In experiments on unstrained ZrRh3 (Pm-3m), the volume is 14.68 Å³/atom (diffraction). r2SCAN predicts that L12 ZrRh3 (+2.4% biaxial strain parallel to (111)) has a volume of 16 Å^3/atom. PBEsol predicts that orthorhombic Mg2HgSTe2 [No. 44] has a theoretical band-gap energy of 1.0 eV. r2SCAN gives tetragonal CaAl2Se4 [No. 97] a static dielectric constant of 14. HSE06 gives FeSi-type RuSi [P213] (-1.5% uniaxial strain along [001]) a lowest optical-branch frequency at the BZ center (negative for an imaginary mode) of 178.1 cm-1. HSE06 gives triclinic InAu2AsS4 [No. 1] (under 6 GPa pressure) a theoretical band-gap energy of 1.0 eV. MACE-MPA-0 (machine-learned potential) predicts that orthorhombic HfTaNbC2 [No. 44] (+1% biaxial strain parallel to (001)) (remark: without LO-TO splitting) has a maximum zone-center phonon frequency (no LO-TO splitting) of 634 cm-1. HSE06+D3(BJ) gives monoclinic Ti2PtS4Se2 [No. 12] a theoretical band-gap energy of 0.6 eV. Experiment gives MnNi3 (Pm-3m) a volume of 11.60 Å³/atom (diffraction). MACE-MPA-0 (machine-learned potential) gives L12 MnNi3 a volume of 11 Å^3/atom. HSE06 predicts that Cu2TlAlS4 [I-42m] has a theoretical Eg^dir of 0.964 eV and a hole effective mass (harmonic mean over directions) of 0.443 m_0. r2SCAN gives triclinic Mg4Sn3GeN8 [No. 1] an average distance from Sn to its 4 nearest neighbors of 2.064 Å. rSCAN gives ZrVSe2Te2 [P3m1] a theoretical band-gap energy of 0.0 eV. r²SCAN+rVV10 gives cubic TiRu3 [No. 221] a N(E) within ~0.2 eV of EF of 1.107 states/eV per atom and an average Fermi velocity of 4.536 10⁵ m/s. PBEsol+DMFT predicts that FeB-type TiSi [Pnma] has a maximum long-time d-shell magnetic moment in the paramagnetic phase of 0.039 Bohr magnetons, a largest unscreened (instantaneous) d-shell local moment of 1.638 Bohr magnetons and a QP mass enhancement of 1.137. PBEsol predicts that Ba2TcH7 [Cm] (remark: doubtful) has a hole effective mass (harmonic mean over directions) of 4.100 m_0. HISS+SOC gives orthorhombic FrK3I4 [No. 65] a theoretical Eg^dir of 4.687 eV, a hole effective mass (harmonic mean over directions) of 1.047 m_0, a Hill-averaged shear modulus GH of 5.39 GPa, a Hill-averaged Young's modulus of 13.84 GPa, a VRH Poisson's ratio of 0.284 and a longitudinal wave velocity of the polycrystalline aggregate of 2.238 km/s. PBEsol gives orthorhombic Ba2HfO4 [No. 55] a formation energy from the elements of -3.1 eV per atom. HSE12s gives trigonal AuPbAs [No. 156] a K0 of 60 GPa. GW (G₀W₀@r²SCAN) predicts that monoclinic KBaGaO3 [No. 12] has a theoretical band-gap energy of 4.2 eV. PBEsol predicts that triclinic Ti2Sn2Te3SSe4 [No. 1] (remark: without LO-TO splitting) has a maximum zone-center phonon frequency (no LO-TO splitting) of 407 cm-1. HSE06 predicts that TaNb5S6 [P-31m] (remark: without LO-TO splitting) has a maximum zone-center phonon frequency (no LO-TO splitting) of 395 cm-1. MACE-MPA-0+D3(BJ) (machine-learned potential) gives orthorhombic F [No. 64] (remark: doubtful: it relaxed to a cell whose proportions differ from the given one's by over 8%) a lowest optical-branch frequency at the BZ center (negative for an imaginary mode) of 24.38 cm-1. HSE06+D3(BJ) gives Bi3S3O2 [I4/mmm] (+2.4% biaxial strain in the (001) plane) a theoretical Eg^dir of 0.749 eV, a strain energy of 15.00 meV atom⁻¹ and an average in-plane stress (tensile positive) of 4.894 GPa. HSE06 predicts that orthorhombic ordered W0.5Mo1.5Nb [No. 38] has a N(E) within ~0.2 eV of EF of 0.400 states/eV per atom. TM gives tetragonal ScRhAu2 [No. 123] (remark: doubtful) an average Fermi velocity of 4.322 10⁵ m/s. PBEsol predicts that Ru2Cu [I4/mmm] has a phonon-limited in-plane resistivity ρab at room temperature of 5.729 micro-ohm cm, a ρph(300 K) along c of 10.56 micro-ohm cm, a λe-ph of 0.279 and an electronic mean free path at room temperature of 11.01 nm. MEAM (force field) gives B1 TiC (under uniaxial strain of +1% in the [111] direction) a lowest optical-branch frequency at the BZ center (negative for an imaginary mode) of 692.7 cm-1. PBEsol gives cubic Zn7Al [No. 225] a formation energy from the elements of 0.0 eV per atom. r2SCAN gives orthorhombic Lu2Mn3NiSn4 [No. 21] (constrained to the Lu2Mn3NiGe4 lattice) (remark: doubtful: a control may not isolate what it is meant to, or may not be quite as described) a lowest optical-branch frequency at the BZ center (negative for an imaginary mode) of -33.13 cm-1. PBEsol predicts that cubic Mn7Pd [No. 229] (remark: without LO-TO splitting) has a maximum zone-center phonon frequency (no LO-TO splitting) of 323 cm-1. When unstrained Ba3In2O6 (I4/mmm) is measured, a = 4.187, c = 21.704 Å (diffraction). r2SCAN predicts that tetragonal Ba3In2O6 [No. 139] (under uniaxial strain of +2% in the [110] direction) has a lattice constant a of 4.236 Å, a unit cell dimension c of 21.53 Å, a density ρ of 6.342 g/cc, an average nearest-neighbor distance of 2.255 Å, a min. Ba–1NN distance of 2.556 Å and a longest Ba–neighbour distance in the first coordination sphere of 2.788 Å. In the lab, unstrained Bi4Se3 (R-3m) shows a volume of 30.08 Å³/atom (diffraction). r²SCAN+D3(BJ) gives laitakarite (Bi4Se3) (+1% biaxial strain parallel to (0001)) a volume of 31 Å^3/atom. HISS gives Nb3CrC4 [Pm-3m] (+2% biaxial strain in the (001) plane) (remark: without LO-TO splitting) a maximum zone-center phonon frequency (no LO-TO splitting) of 656 cm-1.